CdCl2 (R-3m), sheet, 3 layers
functional: PBE+D3(BJ)
EA: 4.34 eV

(11-20)-oriented trigonal AlIn2P2As surface (P3m1, trigonal), thickness t = 10.4 Å
functional: rev-vdW-DF2
EA: 4.33 eV

tetragonal Al4CuNiW2 (P4/mmm, tetragonal), Nb incorporated on the W sublattice (NbW) (next to 8 Al and 4 Cu), 25% Nb-doped
functional: GGA-PBEsol
average DOS within approximately ±0.4 eV of the Fermi level: 0.736 states/eV per atom

monoclinic Ti3ZrO8 (Pm, monoclinic), neutral O-site vacancy (VO) (site 8 of 8), 24-atom host supercell, chemical potentials taken from the elemental phases
functional: r2SCAN meta-GGA
remark: doubtful: it includes the strain energy of another functional's geometry
E_form: 5.99 eV

monoclinic TaHfSe4 (P2/m, monoclinic), freestanding sheet, 4 ML
functional: DFT-LDA
work function: 5.16 eV

α-CdSO4 (Pmn21), (100) surface, 9.9 Å film
functional: HSE06@PBE
EA: 4.42 eV

orthorhombic GeS (Pnma), sheet, 2 layers
functional: DFT-LDA
EA: 3.72 eV
experiment: GeS (Pnma): electron affinity = 4.11 eV (photoemission ionisation energy minus band gap)

MgCuAs (P4/nmm), Pt substituting for Cu, 1 in 8
functional: GGA-PBE
cell length a: 4.031 angstrom
lattice constant c: 6.308 angstrom
average nearest-neighbor distance at the 12-coordinate dopant site: 2.776 angstrom
ΔV_atom/V_atom: 0.884 %

Co2NiSi6 (C2/m), neutral Ni vacancy, 36-atom cell, from the pure elements
functional: DFT-LDA
remark: doubtful: it includes the strain energy of another functional's geometry
E_form: 2.67 eV

trigonal Ga2TeSe (P3m1, trigonal), freestanding sheet, 2 ML
functional: PBE+D3(BJ)
cleaving energy: 0.32 J m⁻²

trigonal Pb3S2Te (P-3m1, trigonal)
functional: r2SCAN meta-GGA
cell length a: 4.356 angstrom
lattice constant c: 10.66 angstrom

(11-20)-oriented trigonal GaBNSb surface (P3m1, trigonal), thickness t = 3.4 Å
functional: GGA-PBEsol
EA: 3.33 eV

K4Mg4SbAs3 (I4mm)
functional: HSE06 hybrid DFT
calculated electronic band gap: 1.96 eV

4H-SnS2, freestanding sheet, 3 ML
functional: DFT-LDA
EA: 5.66 eV
experiment: SnS2 (P-3m1): electron affinity = 4.16 eV (single crystal, 300 K, slight surface contamination, possible band bending, XPS and IPES)

CrMo2B12 (Immm)
functional: SevenNet-0 (machine-learned potential)
V/N: 8.3 Å³ per atom

trigonal MoTiS3Se (P3m1, trigonal)
functional: r2SCAN+D3(BJ)
remark: doubtful
average DOS within approximately ±0.4 eV of the Fermi level: 0.231 states/eV per atom